Computed values

1. AlB2-type ScB2 [P6/mmm], +1.5% uniaxial strain along [0001]: DFT (LDA) volume 9.7 Å³/atom [lab value: unstrained ScB2 (P6/mmm): volume = 10.08 Å³/atom (diffraction)]
2. tetragonal AgHg₂AlSe₄ [I4̄2m, #121]: DFT-PBEsol lowest optical phonon at the zone centre (negative if imaginary) 22.13 cm⁻¹
3. L12 Pt₃In, uniaxial [001] strain of +2.4%: DFT-HSE06 lowest optical phonon at the zone centre (negative if imaginary) 98.99 cm⁻¹
4. trigonal NaLiMgSe₂ [P3m1, #156]: DD-RSH-CAM calculated smallest direct gap 3.783 eV
5. rhombohedral SrSn₂As₂ [R3̄m, #166]: DFT-PBEsol lattice constant a 4.217 Å, lattice constant c 26.47 Å, density 5.802 g/cm³, mean distance to the nearest neighbour 2.853 Å [lab value: a = 4.201, c = 26.715 Å (295 K, powder X-ray diffraction)]
6. K3HCl2 [P-3m1], +1.5% uniaxial strain along [11-20], other dimensions held: DFT (LDA) calculated band gap 3.15 eV
7. tetragonal Ag₂RhCu [P4mm, #99]: optB88-vdW volume 15.3 Å³/atom
8. tetragonal Al₅As₂Sb₃ [I4̄m2, #119], under biaxial strain of -2% in the (001) plane: PET-OMAD-S+D3(BJ) (machine-learned potential) energy relative to the unstrained cell 5.460 meV/atom, mean in-plane stress, positive in tension -1.720 GPa
9. orthorhombic Y₂Mn₂CoCuGe₄ [C222, #21]: DFT-PBEsol bulk modulus 103 GPa
10. monoclinic Ba₂Sr₂CaO₅ [Cm, #8]: rigid-ion Morse (force field) bulk modulus 71 GPa
11. hexagonal Ta₃C₂S [P6₃/mmc, #194]: DFT-HSE06 calculated band gap 0.00 eV
12. ScInAlGaN4 [Cm]: DFT-HSE06 volume 10.5 Å³/atom